Calculations on orthorhombic CuCd₂GaTe₄ in #31 with M11 yield a strong-absorption onset (α = 10 μm⁻¹) of 6.092 eV, an optical reflectance for 589 nm light of 13.98 %, an optical constant n at 589 nm of 2.195, an optical constant n at 193 nm of 2.967 and an optical constant k at λ = 193 nm of 0.344.
With MACE-MPA-0 (machine-learned potential), we obtain for cubic MgMo₅Se₈ in #216 a volume of 21.7 A^3/atom.
With GGA-PBEsol, we obtain for Rb3VSeTe3 in R3m (on the lattice of Rb3NbSeTe3) a C44 of 4.66 GPa.
Calculations on triclinic ordered P₂Se₂.₇₅S₀.₂₅ in #1 with rev-vdW-DF2 yield a CBM effective mass of 0.71 m_e.
With vdW-DF3-opt1, we obtain for hexagonal Kr in #194 a polycrystalline shear modulus in the Voigt-Reuss-Hill approximation of 2.64 GPa, a Hill-averaged Young's modulus of 6.67 GPa, a ΔE vs. FCC of -0.07 meV atom⁻¹ and an isotropic Poisson ratio (VRH) of 0.262.
With PET-MAD-S 1.6 (machine-learned potential), we obtain for PbSnO3 in R-3 (remark: doubtful: it relaxed to a cell whose proportions differ from the given one's by over 8%) a volume of 17.5 A^3/atom. In the lab, PbSnO3 (Fd-3m) shows a volume of 15.39 Å³/atom (diffraction).
Calculations on monoclinic Mg₂HgZnS₄ in #8 (-3% (010) biaxial strain) with PET-OMat-S (machine-learned potential) yield a ΔE vs. the undeformed cell of 12.32 meV atom⁻¹ and a ⟨σ_∥⟩ (tension positive) of -2.788 GPa.
With MACE-MPA-0 (machine-learned potential), we obtain for Sc4Co2Cu in R-3m a polycrystalline shear modulus in the Voigt-Reuss-Hill approximation of 26.27 GPa, a Hill-averaged Young's modulus of 71.21 GPa, a C11 of 119.1 GPa, a C12 of 69.03 GPa, a C13 of 68.52 GPa and a C33 of 94.28 GPa.
With r²SCAN, we obtain for tetragonal Zr₈V in #139 (+3% (001) biaxial strain) a calculated bandgap of 0.00 eV.
Calculations on monoclinic ordered Sn₀.₅Ge₀.₁Si₀.₄ in #8 with MACE-MPA-0 (machine-learned potential) yield an E_form of 0.13 eV per atom.
Calculations on CoPt2Al2 in Imm2 with r²SCAN yield a volume of 13.7 A^3/atom.
Calculations on Y₂C electride with AM05 yield a near-Fermi-level density of states (DOS, window half-width ≈ 0.2 eV) of 0.927 states/eV per atom and an average Fermi velocity of 2.286 10⁵ m/s.
Calculations on monoclinic KAuTeSe₂ in #15 with PBEsol+D3 yield an E_form of -0.36 eV per atom.
With GGA-PBEsol, we obtain for Sc4Sb2AsP in P-3m1 an E_form of -1.23 eV per atom.
Calculations on orthorhombic Zr₃Nb₃Ir₂ in #25 with AM05 yield a near-Fermi-level density of states (DOS, window half-width ≈ 0.2 eV) of 0.854 states/eV per atom.
Calculations on tetragonal Sr₅Bi₂OTe in #123 with GLLB-SC yield a hole effective mass m_h* harmonically averaged over directions of 0.255 m_e.
With PBEsol+DMFT, we obtain for rhombohedral Ca₂Ni₆GaC in #166 a maximum dynamically screened moment of a d shell in the paramagnetic state of 0.040 Bohr magnetons, a largest equal-time local magnetic moment of any d shell of 0.985 Bohr magnetons and a QP mass enhancement of 1.287.
Calculations on MgZn7S7Se in P3m1 (on the lattice of CdZn7S7Se) with HSE yield a strong-absorption onset (α = 10 μm⁻¹) of 4.444 eV, an optical reflectance for 589 nm light of 16.26 %, an optical constant n at 589 nm of 2.352, an optical constant k at λ = 589 nm of 0.000, an optical constant n at 193 nm of 3.144 and an optical constant k at λ = 193 nm of 1.112.
With rev-vdW-DF2, we obtain for orthorhombic AgC₄N₃ in #46 (remark: doubtful) a hole effective mass m_h* harmonically averaged over directions of 2.675 m_e.
With r²SCAN, we obtain for KPrS2 in R-3m (+0.8% biaxial strain in the (0001) plane) a magnetic moment of 0.50 μB per atom.
With HSE06+D3, we obtain for triclinic C₁₆H₂₂Br₆F₂N₂Sn in #2 a CBM effective mass of 2.33 m_e.
Calculations on monoclinic Ga₂ScAl₃N₄P₂ in #8 with CAM-B3LYP yield a calculated bandgap of 3.84 eV.
With HSE12s, we obtain for Fe3Ir2PdNi6 in Pmm2 (on the lattice of Fe3Co2PdNi6) (remark: doubtful: it relaxed to a cell whose proportions differ from the given one's by over 8%) a near-Fermi-level density of states (DOS, window half-width ≈ 0.4 eV) of 0.344 states/eV per atom, a spin polarization near E_F of -33.97 % and a maximum local spin moment of 3.798 Bohr magnetons.
With PET-MAD-S 1.6 (machine-learned potential), we obtain for monoclinic Cu₂SiS₃ in #9 an E_form of -0.57 eV per atom.